C1 Hf4 P4 (I4/mmm, No. 139) by PET-OMat-S (machine-learned potential) -> cell volume per atom 23.7 Å3/atom
pyrite-type SnO₂ (Pa3̄, No. 205), at 2 GPa by GGA-PBE -> cell volume per atom 11.3 Å3/atom [expt.: SnO2 (P42/mnm) at ambient pressure: volume = 11.97 Å³/atom (diffraction)]
ordered MgSe₀.₂₅Te₀.₇₅ (P3m1, No. 156) by PET-OMAD-S (machine-learned potential) -> cell volume per atom 31.4 Å3/atom
Li2 Mn1 O4 Zn1 (P6̄m2, No. 187) by PET-OMat-S (machine-learned potential) -> cell volume per atom 10.6 Å3/atom
B1 Ga1 N4 Y2 (Pm, No. 6) by GGA-PBEsol -> cell volume per atom 11.7 Å3/atom
Pb2Sn4Se3Te3 (P2/m), -1.2% biaxial strain in the (001) plane by LAK -> cell volume per atom 32.4 Å3/atom
Al1 N1 (P6₃/mmc, No. 194), at 3 GPa by LDA -> cell volume per atom 13.5 Å3/atom [expt.: Al1 N1 (P63mc) at ambient pressure: volume = 10.43 Å³/atom (diffraction)]
Nb3Si (I-4), -1.5% biaxial strain in the (001) plane by GGA-PBE -> cell volume per atom 16.8 Å3/atom [expt.: unstrained Nb3Si (Pm-3m): volume = 18.79 Å³/atom (diffraction)]
B8 La1 Th1 W2 (Amm2, No. 38), +0.75% biaxial strain in the (001) plane by GGA-PBEsol -> cell volume per atom 11.3 Å3/atom
vacancy-ordered double perovskite K₂SnCl₆ (Fm3̄m, No. 225) by GGA-PBEsol -> cell volume per atom 27.1 Å3/atom [expt.: volume = 27.45 Å³/atom (diffraction)]
Ge2 Sb2 Te5 (Cm, No. 8) by PET-OMAD-S (machine-learned potential) -> cell volume per atom 29.8 Å3/atom
Na4BN2Cl (P4/mmm) by PET-MAD-S 1.6 (machine-learned potential) -> cell volume per atom 25.9 Å3/atom
SrHfO3 (P4mm) by r2SCAN+rVV10 (remark: doubtful) -> cell volume per atom 13.8 Å3/atom
O4 V2 Zn1 (I4₁/amd, No. 141), -1.2% uniaxial strain along [110] by PET-OMat-S (machine-learned potential) (remark: doubtful) -> cell volume per atom 11.2 Å3/atom [expt.: unstrained O4 V2 Zn1 (Fd-3m): volume = 10.62 Å³/atom (diffraction)]
O3 Y2 (P4₂/mcm, No. 132) by r²SCAN -> cell volume per atom 16.0 Å3/atom [expt.: O3 Y2 (Ia-3): volume = 14.91 Å³/atom (diffraction)]
Ge1 S3 Se3 Sn2 (Cm, No. 8) by rev-vdW-DF2 -> cell volume per atom 23.5 Å3/atom
SrAl2SnO6 (R32) by MACE-MPA-0 (machine-learned potential) -> cell volume per atom 10.9 Å3/atom
O2 Sb1 (Fm3̄m, No. 225) by PET-MAD-S 1.6 (machine-learned potential) -> cell volume per atom 12.2 Å3/atom [expt.: O2 Sb1 (Pna21): volume = 12.81 Å³/atom (diffraction)]
Fe2 Ge1 Ni3 O8 (P6₃mc, No. 186) by PBE+U -> cell volume per atom 10.5 Å3/atom
HfSiO4 (P2), -1.5% uniaxial strain along [010] by PET-OMAD-S (machine-learned potential) -> cell volume per atom 18.5 Å3/atom [expt.: unstrained HfSiO4 (I41/amd): volume = 10.73 Å³/atom (diffraction)]
ordered CuIn₀.₅Al₀.₅Se₂ (I4̄, No. 82), +3% uniaxial strain along [100] by GGA-PBEsol -> cell volume per atom 22.8 Å3/atom
C1 N1 V1 Zr1 (P4/mmm, No. 123) by r²SCAN (remark: doubtful) -> cell volume per atom 11.0 Å3/atom
AuAg2In2 (Aea2) by PET-OMAD-S (machine-learned potential) -> cell volume per atom 20.6 Å3/atom
ZrSi3C4 (Pm), at 3 GPa by GFN1-xTB (tight binding) (remark: doubtful: it relaxed to a cell whose proportions differ from the given one's by over 8%) -> cell volume per atom 13.8 Å3/atom
Ga2TeSe (P-6m2) by PET-OMAD-S+D3(BJ) (machine-learned potential) -> cell volume per atom 25.4 Å3/atom
In1 Sr1 (Pm3̄m, No. 221) by r2SCAN+D3(BJ) -> cell volume per atom 32.6 Å3/atom
LaFeGe3 (I4mm) by rev-vdW-DF2 -> cell volume per atom 19.5 Å3/atom [expt.: volume = 19.01 Å³/atom (295 K, diffraction)]
Al6 Cu3 Pt1 (Pm, No. 6), -1% uniaxial strain along [001] by PET-MAD-S 1.6 (machine-learned potential) -> cell volume per atom 14.9 Å3/atom
MgZn2O3 (P3m1) by r²SCAN -> cell volume per atom 11.9 Å3/atom
Ca3 Mn2 O7 (Cmcm, No. 63), -3.6% biaxial strain in the (001) plane by MACE-MPA-0 (machine-learned potential) -> cell volume per atom 11.1 Å3/atom [expt.: unstrained Ca3 Mn2 O7 (Cmcm): volume = 11.21 Å³/atom (diffraction)]
Ba2 In1 Te5 Y1 (Cmc2₁, No. 36) by GGA-PBE -> cell volume per atom 37.3 Å3/atom [expt.: volume = 35.49 Å³/atom (153 K, diffraction)]
Fe2 Ni3 Pd1 Pt2 (Pmm2, No. 25), -3% uniaxial strain along [001] by GGA-PBEsol -> cell volume per atom 12.4 Å3/atom